Calculations on the (100) surface of Ba2CuGe2O7 (P-421m) (12.7 Å film) with r2SCAN+rVV10 yield a net magnetic moment of 0.08 μB/atom. Calculations on the FePd₆Zn₅ (1 0 0) surface (C2/m, no. 12) (film 6.5 angstroms in thickness) with BEEF-vdW yield a net magnetic moment of 0.29 μB/atom. With PBEsol, we obtain for HfZr7V6Fe6W4 (R3m) a net magnetic moment of 0.19 μB/atom. Calculations on Gd₂Ge₂O₇ (C2/m, no. 12) with PBEsol yield a net magnetic moment of 1.27 μB/atom. With LDA, we obtain for the (10-10) surface of LaVN2 (P3121) (6.4 Å film) a net magnetic moment of 0.17 μB/atom. Calculations on Co₉LuY₂ (R-3m, no. 166) with r²SCAN yield a net magnetic moment of 0.99 μB/atom. Calculations on Fe₂Ni₇ (P-31m, no. 162) with optB88-vdW yield a net magnetic moment of 1.07 μB/atom. Calculations on the CrHfP (10-10) surface (P-62m, no. 189) (film 11.4 angstroms in thickness) with r²SCAN yield a net magnetic moment of 0.35 μB/atom. Calculations on the (110) surface of Nb5Mn4Ru (P4/mmm) (6.5 Å film) with HSE06 yield a net magnetic moment of 0.64 μB/atom. Calculations on the Co₂FePt (1 1 0) surface (P4mm, no. 99) (film 3.7 angstroms in thickness) with HSE06 (remark: doubtful: the cells may be in different spin or electronic states, so their differences needn't come from the stated change) yield a net magnetic moment of 1.99 μB/atom. Calculations on NbFeCoGa (F-43m) with WC yield a net magnetic moment of 0.25 μB/atom. With PBEsol, we obtain for the (001) surface of Ni4ZnO5 (Immm) (14.6 Å film) (remark: not the ground state; doubtful: the cells may be in different spin or electronic states, so their differences needn't come from the stated change) a net magnetic moment of 0.46 μB/atom. With HSE03, we obtain for the Hf₃Ir₂Mn (1 1 0) surface (P4/mmm, no. 123) (film 6.9 angstroms in thickness) a net magnetic moment of 0.45 μB/atom. Calculations on Fe₂N₃S (Pm, no. 6) with PBEsol yield a net magnetic moment of 0.11 μB/atom. With PBEsol, we obtain for Mn2Fe5 (P-1) a net magnetic moment of 1.73 μB/atom. With HSE06, we obtain for a (100)-cut slab of FeNi₈Pt₂ (thickness ≈ 12 Å, indices referred to the ordered cell, Pd substituted for the outermost Pt) a net magnetic moment of 1.00 μB/atom. Calculations on the CoPd₃ (1 0 0) surface (I4/mmm, no. 139) (film 5.7 angstroms in thickness) with r²SCAN yield a net magnetic moment of 0.79 μB/atom. Calculations on the CuNb₂O₆ (1 0 0) surface (P-1, no. 2) (film 7.3 angstroms in thickness) with r²SCAN (remark: not the ground state) yield a net magnetic moment of 0.11 μB/atom. Calculations on Fe₃Ni₂Pd₂ (P-1, no. 2) with HSE03 (remark: doubtful: the cells may be in different spin or electronic states, so their differences needn't come from the stated change) yield a net magnetic moment of 1.65 μB/atom. With TPSS, we obtain for CoPd3Zr2Si4 (C222) a net magnetic moment of 0.11 μB/atom. With LDA, we obtain for CoPt₂Rh (R-3m, no. 166) a net magnetic moment of 0.54 μB/atom. Calculations on a (0001)-cut slab of Co₂Ir₂Ru (thickness ≈ 10 Å, indices referred to the ordered cell, Rh substituted for the outermost Ir) with r²SCAN yield a net magnetic moment of 1.29 μB/atom. With r²SCAN, we obtain for HfMoNbO₆V (R3, no. 146) (remark: doubtful: the run may have ended in a false, metastable or unconverged electronic or spin state) a net magnetic moment of 0.50 μB/atom. Calculations on BFe (Cmcm, no. 63) with LDA yield a net magnetic moment of 0.54 μB/atom. As measured, BFe (beta-BFe type, Pnma) has a saturation moment per atom of 0.55 μB (4 K, magnetometry). Calculations on BaGe₂Mn₂ (I4/mmm, no. 139) with HSEsol yield a net magnetic moment of 1.55 μB/atom. With PBEsol, we obtain for the (110) surface of half-Heusler NiMnSb (F-43m) (10.3 Å film) a net magnetic moment of 1.33 μB/atom. Calculations on a (001)-cut slab of Ni₄Pt₅ (approx. thickness: 8 Å, orientation: {210} (parent cubic basis), substitution: Cu for outermost Ni) with HSE06 yield a net magnetic moment of 0.43 μB/atom. Calculations on the SnVW (1 1 0) surface (I4/mmm, no. 139) (film 6.7 angstroms in thickness) with PBEsol (remark: doubtful) yield a net magnetic moment of 0.24 μB/atom. With HISS, we obtain for MnFe3Sn2F12 (C2) a net magnetic moment of 0.94 μB/atom. With PBEsol, we obtain for Co₄Hf₃In₄Ni₄Zr (P-43m, no. 215) a net magnetic moment of 0.17 μB/atom. Calculations on the CrHfSi (0 1 0) surface (Pnma, no. 62) (film 5.1 angstroms in thickness) with r²SCAN (remark: doubtful) yield a net magnetic moment of 0.60 μB/atom. Calculations on the Fe₄P₂Sc (0 0 1) surface (P4₂/mnm, no. 136) (film 3.5 angstroms in thickness) with r²SCAN yield a net magnetic moment of 1.58 μB/atom.